Calculated properties

crystal & symmetry & case & functional & remark & result & experiment \\
\hline
CsCl-type FeAl & - & +2% (001) biaxial strain & MEAM (force field) & - & ΔE vs. the undeformed cell 3.406 meV/atom; average in-plane stress (σ$_{xx}$ + σ$_{yy}$)/2 (tensile > 0) 2.247 GPa & - \\
monoclinic InGa$_2$AlO$_6$ & Cm & - & MACE-MPA-0 (machine-learned potential) & - & cell volume per atom 11.5 Å3/atom & - \\
L12 Ni3Fe & Pm-3m & +2% biaxial strain in the (001) plane & DFT-PBEsol & - & average DOS within approximately ±0.2 eV of the Fermi level 0.770 states/eV per atom; spin polarization near E$_F$ -59.49 %; maximum site-projected spin moment 2.850 Bohr magnetons; ΔE vs. the undeformed cell 6.854 meV/atom; average in-plane stress (σ$_{xx}$ + σ$_{yy}$)/2 (tensile > 0) 4.984 GPa & unstrained Ni3Fe (Pm-3m): ordered moment 2.97 μB (for Fe, neutron diffraction) \\
Mn3S2Se & I-4m2 & spins alternating (100) planes & revPBE & - & cell volume per atom 22.9 Å3/atom & - \\
monoclinic SnGeTe$_2$ & Cm & under +3.6% shear between [001] and [010] & PW91 & - & ΔE vs. the undeformed cell 3.776 meV/atom; shear component of the stress tensor 1.099 GPa & - \\
rhombohedral Al$_2$O$_3$ & R3m & - & DFT-PBEsol & - & cell volume per atom 9.1 Å3/atom & Al2O3 (R-3c): volume 8.47 Å³/atom (300 K, diffraction) \\
orthorhombic Ge$_2$CO$_6$ & C222 & - & DFT-PBEsol & - & CBM effective mass 0.49 m0 & - \\
monoclinic Sc$_5$Al$_2$P$_7$ & C2/m & -2% (010) biaxial strain & DFT-r2SCAN & - & average DOS within approximately ±0.4 eV of the Fermi level 0.111 states/eV per atom; ΔE vs. the undeformed cell 12.06 meV/atom; average in-plane stress (σ$_{xx}$ + σ$_{yy}$)/2 (tensile > 0) -5.450 GPa & - \\
tetragonal LaB$_{12}$Pb & P4/mmm & +2% (001) biaxial strain & DFT-PBEsol & - & out-of-plane strain normal to (001) -0.318 % & - \\
monoclinic YAl$_3$N$_4$ & Cm & - & DFT-PBEsol & - & static dielectric constant 10.8 & - \\
monoclinic Na$_6$Sn$_2$S$_7$ & C2/c & -0.75% (100) biaxial strain & DFT-PBE & - & ΔE vs. the undeformed cell 0.266 meV/atom; average in-plane stress (σ$_{xx}$ + σ$_{yy}$)/2 (tensile > 0) -0.219 GPa & - \\
orthorhombic InNa$_3$Se$_2$ & Pmmm & - & PBE+D4 & doubtful: it includes the strain energy of another functional's geometry & formation energy from the elements -0.55 eV/atom & - \\
AgIn4AuSn4 & C2 & +0.8% biaxial strain in the (010) plane & DFT-PBEsol & - & lattice parameter a 6.476 angstrom; b lattice parameter 11.89 angstrom; c 6.414 angstrom; theoretical density 8.333 g/cc; mean nearest-neighbor separation 2.845 angstrom; shortest Ag nearest-neighbour distance 2.844 angstrom & - \\
rhombohedral MgZnO$_2$ & R-3m & -2.4% (0001) biaxial strain & optB88-vdW & - & ΔE vs. the undeformed cell 13.02 meV/atom; average in-plane stress (σ$_{xx}$ + σ$_{yy}$)/2 (tensile > 0) -9.425 GPa & - \\
W6C5 & C2/m & - & DFT-PBE & - & average DOS within approximately ±0.4 eV of the Fermi level 0.346 states/eV per atom & - \\
monoclinic TaNbN & Cm & +1.5% (001) biaxial strain & LAK & - & average DOS within approximately ±0.2 eV of the Fermi level 0.321 states/eV per atom & - \\
monoclinic Pt$_5$Ni$_3$Ge$_2$Si$_6$ & Pm & - & DFT-PBE & - & cell volume per atom 14.7 Å3/atom & - \\
trigonal Nb$_2$Si$_4$C$_3$Ge$_3$ & P3m1 & - & PET-OMAD-S (machine-learned potential) & - & formation energy from the elements 0.18 eV/atom & - \\
tetragonal SnSrHf$_2$O$_6$ & P4/mmm & under 3 GPa pressure & DFT-PBE & - & bulk modulus B 178 GPa & - \\
tetragonal In$_2$WO$_6$ & P4$_2$/mnm & +2% equibiaxial strain in (001), other strain components zero & PET-MAD-S 1.6 (machine-learned potential) & - & lowest q = 0 optical phonon frequency ν$_{opt}$ (minus sign if imaginary) 62.10 1/cm & - \\
zinc-blende BeS & F-43m & - & PBEsol+D3(BJ)-ATM & doubtful: the result may have an error that comes from the set-up or the analysis & CBM effective mass 0.35 m0 & - \\
tetragonal Mn$_2$AgZn & P4/mmm & - & RPBE & not the ground state & computed E$_{gap}$ 0.00 eV & - \\
vacancy-ordered double perovskite Cs$_2$SnI$_6$ & - & -2% strain applied along the [001] axis & DFT-PBEsol & - & ΔE vs. the undeformed cell 0.385 meV/atom; tension-positive uniaxial stress -0.157 GPa & - \\
tetragonal BaCdBiF & P4/nmm & +2% strain applied along the [001] axis & DFT-r2SCAN & - & ΔE vs. the undeformed cell 0.964 meV/atom; tension-positive uniaxial stress 0.574 GPa & - \\